## WTe$_{2}$ in R3m, No. 160, two-dimensional crystal, layer count 2
PBE0@PBE results
calculated electronic band gap: 2.1 eV
observed: WTe2 (1T', 6-layer polytype): band gap 0.06 eV (quantum spin Hall monolayer on bilayer graphene/6H-SiC, ARPES)

## ordered In$_{0.8}$Ga$_{0.2}$As$_{0.4}$Sb$_{0.6}$(11$\bar{2}$0) in R3m, No. 160, thickness t = 6.8 Å
DFT (PBE) results
ionization energy: 4.8 eV

## ordered Sr$_{0.5}$Ca$_{0.5}$Au$_{2}$O$_{4}$ in I$\bar{4}$, No. 82, neutral vacancy on the O sublattice (site 2 of 2), 28-atom simulation cell, with respect to the elemental phases
SevenNet-l3i5+D3(BJ) (machine-learned potential) results
defect formation energy: 1.7 eV

## HfSn5C6 in P31m
DFT (PBE) results
cell volume per atom: 16 Å3/atom

## Al$_{2}$O$_{3}$ in R3m, No. 160, neutral native Al interstitial, 35-atom simulation cell, Al-rich chemical potentials
PET-OMat-S+D3(BJ) (machine-learned potential) results
defect formation energy: 6.2 eV

## CoNiB$_{2}$(100) in C2/m, No. 12, thickness t = 10.8 Å
DFT (PBEsol) results
surface energy: 2.5 J m-2

## ordered InP$_{0.5}$Sb$_{0.5}$, (11$\bar{2}$0) surface slab, slab thickness ca. 9 Å, Miller indices {110} referred to the underlying cubic lattice
revPBE+D3(BJ) results
ionization energy: 4.8 eV

## zinc blende Si$_{0.5}$Ge$_{0.5}$
DFT (PBEsol) results
shear modulus (VRH average): 56.30 GPa
Young's modulus (Voigt–Reuss–Hill average): 137.3 GPa
ν (Hill average): 0.219
polycrystalline longitudinal sound velocity: 6.340 km/s
aggregate shear-wave velocity V$_{S}$: 3.801 km/s
Debye temperature (elastic): 450.5 K

## trigonal Te, Sb on a lattice site, 11.1% Sb doping
r²SCAN+D3(BJ) results
cell parameter a: 4.478 Å
c lattice constant: 5.747 Å
avg. dopant–NN distance (2 neighbors): 2.874 Å
relative change in volume per atom: -3.323 %

## MnP-type WP(001) in Pnma, No. 62, thickness t = 12.5 Å
DFT (PBEsol) results
average distance from each atom to its closest neighbor: 2.444 Å
geometric slab thickness excluding atomic radii: 11.53 Å
shortest interatomic distance: 2.409 Å

## PdAuSn$_{8}$ in C222, No. 21
SevenNet-0 (machine-learned potential) results
shear modulus (VRH average): 7.83 GPa
Young's modulus (Voigt–Reuss–Hill average): 22.32 GPa

## WSiC$_{2}$ in R3m, No. 160, neutral C antisite on the Si site, 28-atom host supercell
DFT (PBE) results
DOS within ~0.4 eV of E$_{F}$: 0.374 states/eV per atom

## beta-Li$_{3}$AsO$_{4}$, Cl on the O site (site 3 of 3), 1 of 16 replaced
DFT (PBEsol) results
total spin moment per cell: 1 μ_B
largest atomic spin magnetic moment: 0.142 μ_B

## Li$_{4}$NH in I4$_{1}$/a, No. 88
DFT (PBEsol) results
cell volume per atom: 9 Å3/atom
observed: volume 9.79 Å³/atom (293 K, diffraction)

## rhombohedral CrBr$_{3}$, two-dimensional crystal, layer count 2
DFT-LDA results
ionization energy: 5.9 eV

## HfZr$_{3}$C$_{3}$N in C2/m, No. 12
PET-MAD-S 1.6 (machine-learned potential) results
cell volume per atom: 13 Å3/atom

## Pd$_{3}$P(010) in Pnma, No. 62, thickness t = 3.7 Å
PW91 results
electron work function: 4.6 eV

## cubic perovskite BaMnO$_{3}$
DFT (PBEsol) results
cell parameter a: 3.863 Å

## Cd$_{7}$S$_{5}$Se$_{2}$ in R3m, No. 160, neutral Se antisite on the S site (site 1 of 5), 42-atom host supercell
DFT (PBE) results
mean outward NN displacement Δr around the defect: 0.085 Å
max. displacement of host atoms: 0.087 Å

## IrPtSi$_{2}$(100) in Pmn2$_{1}$, No. 31, thickness t = 7.1 Å
DFT (PBEsol) results
electron work function: 5.0 eV

## W$_{2}$MoCrN$_{4}$ in Cm, No. 8, neutral vacancy on the W sublattice (site 2 of 2), 24-atom simulation cell, with respect to the elemental phases
SevenNet-l3i5 (machine-learned potential) results
defect formation energy: -0.3 eV

## ordered CdSe$_{0.5}$S$_{0.5}$ in P$\bar{4}$m2, No. 115
PBE+D4 results
bulk modulus K: 53 GPa

## CuAl2-type Ta$_{2}$Ni(101), thickness t = 5.8 Å
DFT (PBE) results
surface energy: 2.7 J m-2

## Ni3Sn in P63/mmc, (0001) surface, 8.5 Å film
DFT (PBE) results
surface energy: 1.4 J m-2